ZrTaGaC in P-3m1
functional: OFR2
volume: 15.3 Å³/atom

Hg₇Cu in No. 69
functional: DFT-LDA
volume: 20.7 Å³/atom

LuCuSn in No. 186
functional: BEEF-vdW
volume: 21.2 Å³/atom

RbK2ReO4 in I-4, -0.8% biaxial strain in the (001) plane
functional: r2SCAN+rVV10
volume: 18.7 Å³/atom

NiCu3In2 in P-3m1, +2.4% biaxial strain in the (10-10) plane
functional: GGA-PBEsol
volume: 14.4 Å³/atom

LaAg₂Si₂ in No. 139
functional: DFT-LDA
volume: 18.7 Å³/atom
experiment: volume = 19.63 Å³/atom (diffraction)

Cu₂SiS₃ in No. 36, -2% biaxial strain in the (001) plane
functional: PBE0-1/3
volume: 17.3 Å³/atom

MgCd₂Zn₃S₆ in No. 156
functional: GGA-PBEsol
volume: 21.5 Å³/atom

akimotoite (MgSiO3) in R-3, +4.5% uniaxial strain along [0001]
functional: rigid-ion Morse (force field)
volume: 9.6 Å³/atom
experiment: unstrained MgSiO3 (R-3): volume = 8.75 Å³/atom (diffraction)

CuAu-ordered CuAlSe₂, -0.8% uniaxial strain along [110]
functional: DFT-LDA
volume: 20.1 Å³/atom
experiment: unstrained CuAlSe2 (I-42d): volume = 21.54 Å³/atom (diffraction)

CdSnAs₂ in No. 115
functional: vdW-DF2
volume: 32.4 Å³/atom

In₂Al₂P₃Sb in No. 160, -1% biaxial strain in the (11-20) plane
functional: GGA-PBEsol
volume: 24.6 Å³/atom

Rb₂PtSe₂ in No. 71
functional: HSE
volume: 29.8 Å³/atom

ordered In₀.₂₅Al₀.₇₅P in No. 115, at 0.5 GPa
functional: SCAN+rVV10
volume: 21.4 Å³/atom

1T-SnSe₂
functional: PET-MAD-S 1.6+D3(BJ) (machine-learned potential)
volume: 26.1 Å³/atom
experiment: volume = 25.64 Å³/atom (diffraction)

CuAgZnSiS₄ in No. 82
functional: r²SCAN
volume: 19.3 Å³/atom

Pb₃Si₂C₃ in No. 42
functional: r²SCAN
volume: 19.7 Å³/atom

SrAuZnGa₂ in No. 119
functional: GAM
volume: 22.7 Å³/atom

Nb₂TaRh in No. 123
functional: HSE
volume: 16.8 Å³/atom

LiCuInAlTe2S2 in P1
functional: revPBE0
volume: 25.4 Å³/atom

Ag₄Zn₂Si₂Se₃S₅ in No. 1, +3% uniaxial strain along [100]
functional: GGA-PBEsol
volume: 21.6 Å³/atom

Ba₄H₄ICl₃ in No. 107
functional: GGA-PBEsol
volume: 23.7 Å³/atom

YZrIr₂Al in No. 119
functional: HSE
volume: 19.8 Å³/atom

AuInS2 in P-4m2
functional: PBEsol+D3(BJ)
volume: 23.1 Å³/atom

TaNiCu₂ in No. 99
functional: r2SCAN-L
volume: 13.1 Å³/atom

cubic CaSiO₃ perovskite in No. 221
functional: TM
volume: 9.2 Å³/atom
experiment: CaSiO3 (P-1): volume = 12.56 Å³/atom (diffraction)

ordered Si₀.₅Sn₀.₅ in No. 51
functional: r²SCAN
volume: 27.0 Å³/atom

ordered Ca₅Mg₀.₅Cd₀.₅ in No. 139
functional: r²SCAN
volume: 38.6 Å³/atom

Sc₃Ru₂Si in No. 123
functional: r²SCAN
volume: 16.7 Å³/atom

RuCuZn2 in P4/mmm
functional: GGA-PBEsol
volume: 12.7 Å³/atom

MgRuPd₂ in No. 123
functional: HSE
volume: 14.7 Å³/atom

BaSr₂ZnSi₂O₈ in No. 164, -1.5% biaxial strain in the (11-20) plane
functional: TM
volume: 12.9 Å³/atom